Simulation summary

Compound	Symmetry	Method	Isotropic shear modulus [GPa]	Isotropic Young's modulus [GPa]	Isotropic Poisson's ratio	Elastic constant C11 [GPa]	Elastic constant C12 [GPa]	Elastic constant C13 [GPa]	experiment
2H-gallium(II) sulfide	-	rev-vdW-DF2	21.4	52.8	0.236	109	28.3	9.7	C11 155 GPa (β, neutron scattering), C12 33 GPa (295 K, ultrasound), C13 15 GPa (β, single crystal, Brillouin scattering)
gadolinium aluminate perovskite	#62	AM05	114	287	0.254	288	122	122	shear modulus 120 GPa (perovskite, isotropic aggregate)
Ti5Si3	P63/mcm	B3LYP	95.7	235	0.227	284	118	53.3	shear modulus 96 GPa (single crystal, Hill average of elastic constants measured by resonance), Young's modulus 225 GPa (Mn5Si3 type), Poisson's ratio 0.22 (hexagonal D88 (Mn5Si3 type), single crystal, derived from measured single-crystal elastic constants), C11 285 GPa (hexagonal Ti5Si3, 298 K), C12 106 GPa (single crystal, rectangular parallelepiped resonance), C13 53 GPa
cubic thallium manganese chloride	-	SCAN	20.0	51.6	0.293	71.4	26.5	26.5	-
skutterudite cobalt triarsenide	-	r2SCAN+rVV10	98.7	235	0.193	278	52.8	52.8	-
helvine (Be3Mn4Si3O12S)	-	revPBE	44.7	117	0.313	153	80.8	80.8	-
chalcopyrite zinc germanium phosphide	-	r2SCAN+D3	56.3	139	0.236	139	60.6	62.6	-
xenotime terbium phosphate	-	revTPSS	59.6	157	0.316	262	27.7	94.8	-